Computed values

compound & symmetry & case & method & remark & result & experiment \\
\hline
trigonal GaInPSb & P3m1 & - & PET-MAD-S 1.6 (machine-learned potential) & - & lowest optical phonon at the zone centre (negative if imaginary) 52.76 cm⁻¹ & - \\
hexagonal perovskite caesium magnesium chloride & - & -1.5% (0001) biaxial strain & LDA & - & lowest optical phonon at the zone centre (negative if imaginary) 48.64 cm⁻¹ & - \\
tetragonal silicon(IV) oxide & I4₁/amd & - & rigid-ion Morse (force field) & doubtful: it relaxed to a cell whose proportions differ from the given one's by over 8% & volume 9.0 Å³ per atom & SiO2 (P3221): volume 12.56 Å³/atom (diffraction) \\
orthorhombic TeSnO₄ & Cmmm & - & SevenNet-l3i5 (machine-learned potential) & - & bulk modulus 156 GPa & - \\
InFeO3 & P63/mmc & -1% biaxial strain in the (0001) plane & PBEsol & - & lattice constant a 3.273 Å; lattice constant c 11.92 Å; density 6.568 g/cm³; mean distance to the nearest neighbour 1.955 Å; shortest distance from O to its first shell of neighbours 1.890 Å; longest distance from O to its first shell of neighbours 1.912 Å & unstrained InFeO3 (P63/mmc): a = 3.327, c = 12.175 Å (296 K, diffraction) \\
monoclinic NbTaO₅ & P2₁/m & at 16 GPa & PBEsol & - & lattice constant a 3.820 Å; lattice constant b 3.742 Å; lattice constant c 12.63 Å; density 6.510 g/cm³; mean distance to the nearest neighbour 1.857 Å; shortest distance from Nb to its first shell of neighbours 1.785 Å & - \\
monoclinic Ga₃AsP₂O₁₂ & C2 & -1.6% (001) biaxial strain & PBEsol & - & mean electron effective mass 0.58 electron masses & - \\
rhombohedral WTaCSi & R3m & +1% (0001) biaxial strain & PBE & - & strain normal to the (0001) plane -1.161 % & - \\
trigonal HgCdS₂ & P3m1 & - & r2SCAN & - & lowest optical phonon at the zone centre (negative if imaginary) 29.44 cm⁻¹ & - \\
Ag2CuSn & Pm & +2.4% uniaxial strain along [010] & PBE & - & density of states within about 0.2 eV of the Fermi level 0.290 states/eV per atom; uniaxial stress, positive in tension 1.285 GPa & - \\
monoclinic Al₆TaW & C2/m & - & PET-OMAD-S (machine-learned potential) & - & lowest optical phonon at the zone centre (negative if imaginary) 99.36 cm⁻¹ & - \\
Mg4TiN4 & P-43m & - & PET-OMAD-S (machine-learned potential) & - & shear modulus (Hill average) 75.39 GPa; Young's modulus (Hill average) 189.4 GPa; elastic constant C11 248.5 GPa; elastic constant C12 69.87 GPa; elastic constant C44 67.30 GPa; Poisson's ratio (Hill average) 0.256 & - \\
tetragonal Al₂GaInP₄ & P-42m & under uniaxial strain of -3.6% in the [001] direction & PBE & - & lattice constant a 5.690 Å; lattice constant c 5.398 Å; density 3.443 g/cm³; mean distance to the nearest neighbour 2.405 Å; shortest distance from In to its first shell of neighbours 2.530 Å; longest distance from In to its first shell of neighbours 2.530 Å & - \\
hexagonal SrKCO₃F & P-6m2 & - & HSE06 & - & theoretical smallest direct gap 5.811 eV & optical gap 6.36 eV (single crystal, UV transmission cut-off wavelength) \\
orthorhombic InAg₂ & Pmm2 & -1.2% (100) biaxial strain & PBE+D3 & - & volume 19.2 Å³ per atom & - \\
rhombohedral Fe₂RuScO₆ & R3 & strained +1.5% in shear between [0001] and [11-20] & PBEsol & - & theoretical band gap 0.00 eV & - \\